Crystal  Space group  Case  Theory  Volume [Å³/atom]  experiment
Ni2WO6  No. 7  -  r2SCAN+U  10  -
AuNaF2  No. 166  -  r2SCAN  15  -
VNb3K2O11  No. 1  -  r2SCAN  12  -
KTa36W4Te10  I4/m  no spin  r2SCAN  22  -
V3Li5O6F2  No. 51  -  r2SCAN+U  9  -
AlCuBi2S5  No. 71  -  r2SCAN+rVV10  23  -
Hf2GeO6  No. 14  ISPIN = 1  r2SCAN  11  -
V2In2Te5  No. 156  -  r2SCAN+rVV10  29  -
NaCuO2  Fd-3m  -  r2SCAN+U  10  NaCuO2 (C2/m): volume 11.44 Å³/atom (diffraction)
Rh3TaGe3  No. 62  -  r2SCAN  15  -
Mn3NiAgBaF11  No. 161  -  r2SCAN  13  -
Ti4CrAl15  I4/m  -  PBEsol  15  -